{"formula": "HgPb3S3Se", "sg": "Pmmm", "xc": "r²SCAN+rVV10", "computed electronic band gap [eV]": 0.0}
{"formula": "GeAs4S7", "sg": "P-3m1", "xc": "LDA", "CBM effective mass [m_0]": 0.22}
{"formula": "Cr3C2", "sg": "Cmcm", "case": "-1.2% uniaxial deformation along [010]", "expt.": "unstrained Cr3C2 (Pnma): volume 9.02 Å³/atom (diffraction)", "xc": "MACE-MPA-0 (machine-learned potential)", "cell volume per atom [A^3/atom]": 9}
{"formula": "CaMoS4", "sg": "I41/a", "xc": "mBJ", "directionally averaged hole effective mass (harmonic mean) [m_0]": 1.377}
{"formula": "CdSnAsSb", "sg": "Cc", "xc": "optPBE-vdW", "E_f [eV per atom]": -0.1}
{"formula": "Y6Ag4AlGa", "sg": "C2/m", "xc": "r²SCAN+rVV10", "density of states N(E) averaged over approximately EF ± 0.4 eV [states/eV per atom]": 0.725}
{"formula": "NaBiTa2O6", "sg": "Fm-3m", "xc": "MACE-MPA-0 (machine-learned potential)", "Voigt–Reuss–Hill shear modulus [GPa]": 71.84, "isotropic Young's modulus in the Voigt–Reuss–Hill (VRH) scheme [GPa]": 191.6, "elastic stiffness coefficient c11 [GPa]": 358.9, "elastic stiffness coefficient c12 [GPa]": 108.8, "elastic stiffness coefficient c44 [GPa]": 48.70, "isotropic Poisson ratio (VRH)": 0.334}
{"formula": "C4H16B5NO11", "sg": "P1", "case": "(001)-plane biaxial strain: +0.75%", "xc": "r²SCAN+rVV10", "CBM effective mass [m_0]": 0.71}